Computed values

TaNb3W4 in I4mm, no. 107; PET-OMat-S (machine-learned potential); polycrystalline transverse sound velocity: 2.180 km s⁻¹; Debye temperature Θ_D from the average sound velocity: 283.6 K
Fe2PtNi2 in P4mm, no. 99; PBEsol (remark: doubtful); density of states N(E) averaged over approximately E_F ± 0.4 eV: 1.016 states/eV per atom; spin polarization near E_F: -38.70 %
In2AlNP2 in Imm2, (010) surface, 5.9 Å film; HISS; ionisation energy: 4.87 eV
Se (111) surface in Pm-3m, no. 221, 6.4 Å thick layer; r2SCAN (remark: doubtful); electron work function: 5.17 eV; vs lab value: Se (gray, P3121): work function = 5.9 eV (listed as electronic, not thermal, work function)
Sr3Nb2O7 in I4/mmm, no. 139, vanadium substitutional on Nb, site fraction 1/4; r2SCAN+D3(BJ)-ATM; density of states N(E) averaged over approximately E_F ± 0.4 eV: 0.196 states/eV per atom; spin polarization near E_F: 4.13 %; total spin moment m_s of the cell: 3.004 μB; maximum spin magnetic moment on a single atom: 1.844 μB
MnNi4Si4Ge2 in C2, no. 5; HSE06; net magnetization: 0.41 μB per atom
La2Si2O7 in C2/m, no. 12; r2SCAN+D4; volume: 14.6 Å3/atom; vs lab value: La2Si2O7 (P-1): volume = 13.17 Å³/atom (diffraction)
Ca2PtO4 in Pbam, (100) surface, 11.4 Å film; PBEsol; ionisation energy: 4.16 eV
MnCo5 in P4/mmm, no. 123; PBEsol (remark: doubtful); net magnetization: 0.92 μB per atom
Rb2As2SSe3 in P1, Sn substituting for As (site 1 of 2), 1 in 8; r2SCAN; calculated widest DOS gap near the Fermi level E_F: 0.983 eV; calculated E_LUMO − E_HOMO: 0.642 eV
Sn3Bi6SbAs2 in C2/m, no. 12; optPBE-vdW (remark: doubtful: the cell and its end members may not have kept one structure); ΔH_mix relative to SnBi2Sb (R-3m) and SnBi2As (R-3m): 3.255 meV/atom
W5Mo4 (110) surface in I4/mmm, no. 139, 13.3 Å thick layer; HSEsol (remark: doubtful: it includes the strain energy of another functional's geometry); γ_surf: 3.68 J m-2
VFe2SnPb2 in Amm2, no. 38; PBEsol; density of states N(E) averaged over approximately E_F ± 0.4 eV: 0.872 states/eV per atom; spin polarization near E_F: 13.11 %; maximum spin magnetic moment on a single atom: 2.004 μB; ΔH_mix relative to VFe2Sn3 (Cmmm) and VFe2Pb3 (Cmmm): -5.786 meV/atom
HoFe3BC in P63/mmc, no. 194; r2SCAN; volume: 10.7 Å3/atom
2H-SiC in P63mc, no. 186, Pd substitutional on Si (PdSi), site fraction 1/24; LDA; total spin moment m_s of the cell: 2 μB; maximum spin magnetic moment on a single atom: 0.534 μB
La2Pd6B in P-3m1, no. 164; SevenNet-0 (machine-learned potential) (remark: without LO-TO splitting); maximum zone-center phonon frequency (no LO-TO splitting): 435 cm-1